PBE0 run on anatase-type SnO2 finished: calculated band gap = 4.2 eV; vs measured: SnO2 (rutile, P42/mnm): band gap 3.54 eV (298 K, direct)
GW (G₀W₀@PBE) run on GaSc3O6 (gallium scandium oxide) (R3), +1% biaxial strain in the (0001) plane, other dimensions held finished: calculated band gap = 6.3 eV
PBE run on Mg2CdZnO4 (magnesium cadmium zinc oxide) (P3m1), +2.25% shear strain between [1-100] and [0001] finished: calculated band gap = 1.0 eV
B3PW91 run on CdZnTe2 (cadmium zinc telluride) (P3m1) finished: calculated band gap = 2.0 eV
PBE run on NbMo7 (C2/m) finished: calculated band gap = 0.0 eV
SCAN run on MgZnO2 (Pmn21) finished: calculated band gap = 2.3 eV; vs measured: MgZnO2 (alloy, P63mc): band gap 4.5 eV (film)
SCAN run on intermetallic AgCuBi2 (Immm) finished: calculated band gap = 0.0 eV
HSE03 run on Ga10P8SbAs (Pm) finished: calculated band gap = 1.0 eV